Crystal  Symmetry  Case  Method  Remark  Result  experimental value
Ba$_3$LaO$_4$(100)  No. 139  film 10.7 angstroms in thickness  r2SCAN+D4  -  surface energy γ 0.45 J/m²  -
Hf$_5$Pd$_3$(110)  No. 123  film 11.4 angstroms in thickness  r2SCAN  -  average nearest-neighbor distance 2.766 Å; film thickness (nucleus to nucleus) 9.618 Å; minimum distance between any two atoms 2.697 Å  -
Nb$_2$W$_2$S$_7$Te  No. 1  neutral point defect $\mathrm{V_{S}}$ (site 1 of 7), 24-atom cell, μ$_i$ = μ$_i$(pure element)  r2SCAN+D3(BJ)  -  defect formation enthalpy ΔH$_f$ 3.06 eV  -
Fe$_6$InGaB  No. 174  -  PBEsol  -  K$_0$ 154 GPa  -
ErAuSn  No. 186  -  PBEsol  -  volume per atom 22.9 Å^3/atom  ErAuSn (F-43m): volume = 24.02 Å³/atom (diffraction)
Hf3Ru2Ir  P4/mmm  (110) surface, 9.2 Å film  PBEsol  -  electronic density of states near the Fermi level (within about 0.2 eV) 0.447 states/eV per atom  -
Ca$_8$BiSb$_5$  No. 82  point defect $\mathrm{Sn_{Sb}}$ (site 1 of 2), 1/10 substitution  r2SCAN  -  ΔE$_{sub}$ 1.39 eV  -
LaY2ScP4  P2/m  -  AM05  -  electronic density of states near the Fermi level (within about 0.4 eV) 0.137 states/eV per atom  -
UCoP$_2$(100)  No. 129  film 7.3 angstroms in thickness  PBEsol+SOC  doubtful  magnetization M 0.14 Bohr magnetons per atom  -
zinc-blende BP  F-43m  (110) surface, 14.4 Å film  r2SCAN  -  E$_{vac}$ − E$_{VBM}$ 5.70 eV  -
Ga2AlBAs4  R3m  (11-20) surface, 7.7 Å film  BEEF-vdW  -  E$_{vac}$ − E$_{VBM}$ 5.33 eV  -
MgRh$_2$Si  No. 63  neutral point defect $\mathrm{V_{Mg}}$, 24-atom simulation cell  TM  -  electronic density of states near the Fermi level (within about 0.4 eV) 0.569 states/eV per atom  -
Mg6ZnAl  C2/m  Sn substituting for Zn, 1 in 4  HSE06  doubtful: it includes the strain energy of another functional's geometry  ΔE$_{sub}$ -0.06 eV  -
SbSeCl  R-3m  sheet, 3 layers  TASK  doubtful  conduction band minimum below the vacuum level 4.72 eV  -
HfSnO$_4$  No. 47  neutral point defect $\mathrm{V_{O}}$ (next to 1 Hf and 2 Sn), 24-atom simulation cell  PBEsol  -  average outward movement of the atoms coordinating the defect site -0.026 Å; maximum host-atom displacement Δr$_{max}$ 0.270 Å  -
Sr$_5$Si$_4$  No. 12  -  PBEsol  -  K$_0$ 38 GPa  -